At the LDA level, tetragonal KNbO3 shows an atomic volume of 12 Å3/atom. Experimentally, KNbO3 (P4mm) has a volume of 12.98 Å³/atom (diffraction).